[r2SCAN+rVV10] RbNbBr3Cl3 (R3m): V/N = 33 Å³/atom
[DFT-r2SCAN] Sr2ZrTaO6 (C2/m): V/N = 14 Å³/atom
[DFT-r2SCAN] HfCu6Al6 (Immm): V/N = 14 Å³/atom
[DFT-r2SCAN] RhGaGe (F-43m): V/N = 17 Å³/atom
[r2SCAN+U] Sr2NiOsO6 (R-3): V/N = 12 Å³/atom
[DFT-r2SCAN] YbGa2Al2 (I4/mmm): V/N = 19 Å³/atom
[DFT-r2SCAN] CaYIr (F-43m): V/N = 26 Å³/atom
[DFT-r2SCAN] HfMn2Pt5 (I4/mmm): V/N = 15 Å³/atom
[DFT-r2SCAN] W5Mo6Cr (Immm): V/N = 15 Å³/atom
[r2SCAN+U] manganotapiolite (manganese tantalate): V/N = 12 Å³/atom [experiment: MnTa2O6 (Pbcn): volume 11.71 Å³/atom (diffraction)]
[r2SCAN+rVV10] C16H18N2S2 (P21/c): V/N = 10 Å³/atom
[DFT-r2SCAN] Na6HgCl8 (Fm-3m): V/N = 24 Å³/atom